DFT results

When YMnO3 (yttrium manganite) [P6_3cm, No. 185] is calculated with HSEsol, the lattice parameter a is 6.067 angstrom and the unit cell dimension c is 11.316 angstrom. In experiments on it, a = 6.125, c = 11.41 Å (hexagonal).
We ran SCAN on AlVTe2O8 [P2_1/c, No. 14] and found that its calculated energy band gap is 2.99 eV. As measured, it has a band gap of 2.9 eV (UV-vis diffuse reflectance).
We ran r²SCAN on cubic Laves phase ZrZn2 and found that its formation energy is -0.38 eV per atom. When it is measured, the formation enthalpy is -148 kJ/mol (298 K).
We ran r2SCANh on AlB2-type uranium diboride and found that its formation energy is -0.65 eV per atom. Experiment gives it a formation enthalpy of -161.6 kJ/mol (298 K).
We ran LDA on zincblende copper(I) bromide and found that its ωTO(Γ) is 159 cm-1. In the lab, CuBr (F-43m) shows a zone-centre TO phonon of 127 cm⁻¹.
We ran PBE+D3 on B2 PdAl [Pm-3m] and found that its lattice parameter a is 3.037 angstrom. When it is measured, a = 3.05 Å (CsCl type).
When Nd3Ni13B2 [P6/mmm, No. 191] is calculated with rVV10 (remark: 4f moments left out), the spin magnetic moment of Ni is 0.27 μB.
We ran rev-vdW-DF2 on BaV2O5(SeO3) [Pnma, No. 62] and found that its formation energy is -2.28 eV per atom.